First-principles data

In the lab, La2O2Se (P-3m1) at ambient pressure shows a volume of 20.44 Å³/atom (diffraction). HSE06 predicts that La2O2Se (P-3m1, #164) (under 0.5 GPa pressure) has a mean atomic volume of 20 Å3/atom.
In experiments on Ta4Ba5O15 (P-3m1), the volume is 14.23 Å³/atom (diffraction). PBEsol gives hexagonal perovskite Ta4Ba5O15 a mean atomic volume of 14 Å3/atom.
When IrMo (Pmma) is measured, the volume is 14.64 Å³/atom (diffraction). HSEsol predicts that B19 IrMo (Pmma, #51) has a mean atomic volume of 14 Å3/atom.
MACE-MPA-0 (machine-learned potential) gives SnIrNb (F-43m, #216) ((001) biaxial strain, ε = -1.6%) a mean atomic volume of 20 Å3/atom.
r2SCAN gives Zn2Si (Fm-3m, #225) ((001) biaxial strain, ε = +1%) a mean atomic volume of 17 Å3/atom.
HISS gives ZnAlCu2Mg8 (P422, #89) a mean atomic volume of 19 Å3/atom.
HSE06 predicts that Ti5TaAu2 (P-4m2) has a mean atomic volume of 17 Å3/atom.
r2SCAN+rVV10 gives MgAgP (P4/nmm) a mean atomic volume of 17 Å3/atom.
Measurements on CuBa2O2I (P21/m) find a volume of 28.10 Å³/atom (diffraction). PET-OMAD-S (machine-learned potential) gives CuBa2O2I (R-3m, #166) a mean atomic volume of 27 Å3/atom.
HSE06 predicts that Zn2HgCdTe3Se (Cm, #8) has a mean atomic volume of 30 Å3/atom.
When Sn3AuBa (I4mm) is measured, the volume is 27.75 Å³/atom (293 K, diffraction). r2SCAN+rVV10 gives Sn3AuBa (I4mm, #107) a mean atomic volume of 28 Å3/atom.
BLYP predicts that CuAlSn2O6 (R3) (at 16 GPa) has a mean atomic volume of 11 Å3/atom.
PET-OMat-S (machine-learned potential) gives Hf3TaO (Pm-3m) (+4.5% uniaxial strain along [110]) a mean atomic volume of 18 Å3/atom.
r2SCAN gives InTlNa2Br4 (P2/m, #10) (+1.5% axial strain in the [100] direction) a mean atomic volume of 32 Å3/atom.
r2SCAN predicts that FeNb3 (C2/m, #12) (remark: doubtful) has a mean atomic volume of 16 Å3/atom.
r2SCAN+rVV10 predicts that GaZnPdRh (F-43m, #216) has a mean atomic volume of 14 Å3/atom.